Simulation summary

crystal & space group & case & experiment & method & remark & result \\
\hline
Na$_{2}$TaNbO$_{6}$ & No. 123 & - & - & SevenNet-l3i5 (machine-learned potential) & - & isotropic shear modulus μ (Hill approximation) 98.70 GPa; Young's modulus E in the Hill approximation 251.8 GPa; c$_{11}$ 416.1 GPa; c$_{12}$ 72.56 GPa; c$_{13}$ 72.02 GPa; c$_{33}$ 415.8 GPa \\
Co$_{3}$Au & No. 221 & uniaxially strained by +1.5% along [111] & - & PET-OMat-S (machine-learned potential) & - & strain energy E$_{s}$ 2.480 meV/atom; uniaxial stress (tension positive) 4.124 GPa \\
In$_{3}$PAsSb & No. 8 & - & - & PBE & - & formation energy per atom -0.16 eV/atom \\
WMo$_{3}$S$_{6}$Se$_{2}$ & No. 25 & - & - & PBE+D3(BJ) & - & V/N 17.9 Å3/atom \\
CuFe & P-6m2 & -2% biaxial strain in the (10-10) plane & - & r²SCAN & - & V/N 11.5 Å3/atom \\
NiCoF2Cl2 & Cmmm & - & - & rSCAN & - & maximum site-projected spin moment 2.693 Bohr magnetons \\
Mg$_{2}$Sn$_{2}$STe$_{3}$ & No. 47 & (001) plane strained biaxially by +3% & - & PBEsol & - & calculated band gap E$_{g}$ 0.00 eV \\
aluminum antimonide (AlSb) & - & sheet, +1.5% in-plane uniaxial strain perpendicular to the shortest lattice vector & - & PBEsol & - & lowest optical-branch frequency at the BZ center (negative for an imaginary mode) 52.29 cm⁻¹ \\
sodium magnesium fluoride (NaMgF$_{3}$) & No. 62 & uniaxially strained by +4.5% along [100] & - & PBEsol & - & electron effective mass m* 0.54 m_e \\
h-boron nitride & No. 194 & (0001) plane strained biaxially by +1.2% & BN (hexagonal (h-BN), P63/mmc): smallest direct gap 6.45 eV (film, doped, 300 K, photocurrent excitation spectroscopy) & HSE06@PBE & - & calculated smallest valence-to-conduction band gap at the same k-point 4.743 eV \\
LiAgTaNbO$_{6}$ & No. 146 & uniaxial [1-100] strain of +2%, laterally clamped & - & PBE & doubtful & hole effective mass m$_{h}$* harmonically averaged over directions 1.831 m_e \\
calcium fluoride (CaF$_{2}$) & No. 58 & - & CaF2 (fluorite, Fm-3m): electronic permittivity 2.06 (above 10^12 Hz), refractive index 1.43 (at 1000 nm) & PBEsol & - & lowest optical-branch frequency at the BZ center (negative for an imaginary mode) 47.62 cm⁻¹; mean electronic dielectric constant ε$_{∞}$ 2.123; directionally averaged long-wavelength refractive index 1.457 \\
PtZnSi2 & P-3m1 & - & - & SevenNet-0 (machine-learned potential) & - & formation energy per atom -0.28 eV/atom \\
HfZrN$_{2}$ & No. 43 & - & - & r²SCAN & doubtful: it includes the strain energy of another functional's geometry & formation energy per atom -1.96 eV/atom \\
In$_{3}$GaSe$_{3}$S & No. 156 & (0001) plane strained biaxially by +1.6% & - & PBE+D3(BJ) & - & lowest optical-branch frequency at the BZ center (negative for an imaginary mode) 21.31 cm⁻¹ \\
HfRhGe & P-62m & -1% biaxial strain in the (0001) plane & - & r²SCAN & - & V/N 16.1 Å3/atom \\
delta-hafnium mononitride & - & - & - & PBE+SOC & - & density of states within about 0.2 eV of the Fermi energy 0.301 states/eV per atom; average band velocity magnitude at E$_{F}$ 10.80 10⁵ m/s \\
HfTi$_{3}$Si$_{4}$ & No. 6 & uniaxially strained by -1.5% along [100] & - & PBEsol & - & lattice constant a 4.959 Å; unit-cell edge length b 3.663 Å; unit cell dimension c 6.595 Å; ρ 6.022 g/cc; average nearest-neighbor distance ⟨d$_{NN}$⟩ 2.482 Å; shortest center-to-vertex distance in the Hf coordination polyhedron 2.580 Å \\
LuNi$_{2}$ Laves phase & No. 227 & uniaxially strained by -1.6% along [001] & - & r²SCAN & - & density of states within about 0.2 eV of the Fermi energy 0.610 states/eV per atom \\
HfTa$_{4}$W$_{2}$C$_{7}$ & No. 160 & (0001) plane strained biaxially by -0.75% & - & r²SCAN & - & lattice constant a 3.130 Å; unit cell dimension c 54.37 Å; ρ 14.62 g/cc; average nearest-neighbor distance ⟨d$_{NN}$⟩ 2.212 Å; shortest center-to-vertex distance in the Hf coordination polyhedron 2.271 Å; d$_{max}$ from Hf to its first coordination shell 2.272 Å \\
AlB$_{2}$P$_{2}$N & No. 156 & - & - & r²SCAN & - & calculated band gap E$_{g}$ 0.00 eV \\
HfTi$_{3}$N$_{4}$ & No. 12 & (001) plane strained biaxially by +3% & - & r²SCAN & - & d$_{max}$ from N to its first coordination shell 2.228 Å; perpendicular strain ε$_{⊥}$ along the (001) normal -1.815 % \\
SrSc$_{2}$PbO$_{6}$ & No. 123 & 2 GPa & - & revTPSS & - & calculated band gap E$_{g}$ 0.00 eV \\
CrTiHfN$_{3}$ & No. 44 & (001) plane strained biaxially by -1% & - & BLYP & - & density of states within about 0.2 eV of the Fermi energy 0.355 states/eV per atom; spin polarization near the Fermi level -24.52 %; maximum site-projected spin moment 2.077 Bohr magnetons \\